First-principles data

PET-OMat-S (machine-learned potential) run on tetragonal LaRu2P2 (I4/mmm) finished: volume = 17.8 Å³ per atom
HSE06 run on trigonal K2Sn2PSb (P3m1), lattice parameters set to Rb2Sn2PSb values finished: calculated band gap = 0.42 eV
PBEsol run on tetragonal SnZn4Se5 (I-4) finished: static permittivity = 12.7
SG4 run on trigonal InGa2P3 (P3m1), under biaxial strain of +0.8% in the (0001) plane finished: energy relative to the unstrained cell = 1.315 meV/atom, mean in-plane stress, positive in tension = 1.292 GPa
PBEsol run on tetragonal KAg2SbSe4 (I-42m) finished: volume = 28.1 Å³ per atom
MACE-MPA-0 (machine-learned potential) run on rhombohedral Ba2LaTaO6 (R-3), under biaxial strain of +1.2% in the (10-10) plane (remark: without LO-TO splitting) finished: top optical phonon = 729 cm⁻¹
r2SCAN run on tetragonal Rb2AsF5 (I4mm) finished: lowest optical phonon at the zone centre (negative if imaginary) = 60.03 cm⁻¹
MACE-MPA-0 (machine-learned potential) run on rhombohedral PdNiO2 (R-3m), +1% biaxial strain parallel to (0001), zero out-of-plane strain finished: lowest optical phonon at the zone centre (negative if imaginary) = 112.3 cm⁻¹
rev-vdW-DF2 run on tetragonal CdHg4Se2Te3 (I-4m2) finished: volume = 33.4 Å³ per atom
PBEsol run on sodalite-type magnesium oxide finished: Poisson's ratio (Hill average) = 0.348, longitudinal speed of sound in a polycrystal = 7.899 km/s, transverse speed of sound in a polycrystal = 3.816 km/s, elastic Debye temperature = 523.2 K [measured: MgO (Fm-3m): longitudinal speed of sound 9.692 km/s, Debye temperature 950 K (calorimetric, from low-temperature heat capacity); MgO (periclase, Fm-3m): transverse speed of sound 6.01 km/s; MgO (rock salt, Fm-3m): Poisson's ratio 0.182 (298 K, Hill average from single-crystal constants, ultrasonic pulse)]
HSE06+D3(BJ) run on monoclinic N2SeS2O2 (C2/c), P = 1.5 GPa finished: calculated band gap = 2.27 eV
PET-OMAD-S (machine-learned potential) run on monoclinic Cs2BaCa2Se4 (C2/m) finished: shear modulus (Hill average) = 7.98 GPa, Young's modulus (Hill average) = 20.36 GPa, highest zone-centre vibration of the computed cell = 254.8 cm⁻¹, Poisson's ratio (Hill average) = 0.276, longitudinal speed of sound in a polycrystal = 2.573 km/s, transverse speed of sound in a polycrystal = 1.431 km/s
LDA run on trigonal copper aluminum disulfide (P3m1) finished: volume = 15.8 Å³ per atom [measured: CuAlS2 (I-42d): volume 18.38 Å³/atom (diffraction)]
r2SCAN run on rhombohedral Rb3WO3F3 (R3) finished: lattice constant a = 6.482 Å, lattice constant c = 15.70 Å, density = 4.755 g/cm³, mean distance to the nearest neighbour = 2.181 Å, shortest distance from F to its first shell of neighbours = 2.088 Å, longest distance from F to its first shell of neighbours = 2.088 Å
r2SCAN50 run on orthorhombic GaAl3P2As2 (Pmm2), P = 6 GPa finished: calculated smallest direct gap = 4.071 eV
r2SCAN run on orthorhombic Cd2ZnSSe2 (Imm2) finished: volume = 25.4 Å³ per atom